First-principles data

Within MEAM (force field), PdCo2 (space group P-3m1, no. 164) (-0.75% biaxial strain in the (0001) plane) is found to have a volume of 12.3 Å³ per atom.
Cd2SSe (space group P3m1) (P3m1 order with 17% unlike pairs) was studied in Stillinger-Weber (force field), where its volume equals 26.2 Å³ per atom.
Within rSCAN, LaBi3 (space group Pm-3m) (remark: doubtful) is found to have a mean Fermi velocity of 8.381 10⁵ m/s.
Within DFT-PBEsol, BiAuPI (space group R3m, no. 160) (remark: doubtful) is found to have a lattice constant c of 21.78 Å.
Experimentally, Sn (I41/amd) has a volume of 27.05 Å³/atom (diffraction). Within DFT-PBE, simple cubic Sn is found to have a volume of 29.2 Å³ per atom.
ZnTe (space group P6_422, no. 181) (+2.25% biaxial strain in the (0001) plane) was studied in MACE-MPA-0 (machine-learned potential), where its energy relative to the unstrained cell equals 5.376 meV/atom and its mean in-plane stress, positive in tension equals 1.423 GPa.
Within MACE-MPA-0 (machine-learned potential), Hf2SnBaO6 (space group Pmm2, no. 25) (+0.8% biaxial strain in the (001) plane) is found to have an energy relative to the unstrained cell of 1.626 meV/atom and a mean in-plane stress, positive in tension of 2.179 GPa.
Ti2ZrN3 (space group C2/m, no. 12) (+2.4% biaxial strain in the (010) plane, other dimensions held) was studied in CHGNet 0.3.0 (machine-learned potential), where its energy relative to the unstrained cell equals 17.87 meV/atom and its mean in-plane stress, positive in tension equals 10.76 GPa.
Within GLLB-SC, ordered Ge0.75Si0.25O2 (space group C2, no. 5) (+2% biaxial strain in the (001) plane) is found to have a theoretical band gap of 6.88 eV.
K2Pb2Se5 (space group C2/c) was studied in SCAN, where its formation energy equals -0.70 eV per atom.
Rh2Sr (space group Fd-3m, no. 227) was studied in DFT (LDA) (remark: without LO-TO splitting), where its highest zone-center phonon frequency equals 248 cm⁻¹.
AlInAsSb (space group R3m, no. 160) was studied in SevenNet-l3i5 (machine-learned potential), where its volume equals 29.9 Å³ per atom.